According to r2SCAN, LuHf2ZrN5 (space group Cmc21) has an average volume per atom of 12.4 A^3/atom.
According to r2SCAN+U, FeSbO3 (space group P21/c) has an average volume per atom of 15.4 A^3/atom.
At the HSEsol level, Cu16CdBe7SnSi7Te32 (space group P-42m) shows an average volume per atom of 25.0 A^3/atom.
At the r2SCAN level, BaSrSF2 (space group Amm2) shows an average volume per atom of 23.1 A^3/atom.
According to r2SCAN, Ge13Si4 (space group P3m1) (no spin) has an average volume per atom of 22.0 A^3/atom.
According to r2SCAN, NaNbS6 (space group Cmcm) has an average volume per atom of 23.6 A^3/atom.
According to PBEsol, Ba2Si (space group Pnma) has an average volume per atom of 36.2 A^3/atom.
At the r2SCAN level, RbCuTe (space group Cmcm) shows an average volume per atom of 36.7 A^3/atom.
According to r2SCAN, Ti2TaSi2 (space group P4/mbm) has an average volume per atom of 15.2 A^3/atom.
At the r2SCAN level, Hf3N4 (space group Imma) shows an average volume per atom of 13.2 A^3/atom. When Hf3N4 (I-43d) is measured, the volume is 10.75 Å³/atom (diffraction).
At the r2SCAN+rVV10 level, W3TeF16 (space group P-1) (treated as non-magnetic) shows an average volume per atom of 15.4 A^3/atom.
According to r2SCAN, fluorite-type MgH2 has an average volume per atom of 8.8 A^3/atom. In the lab, MgH2 (P42/mnm) shows a volume of 10.27 Å³/atom (diffraction).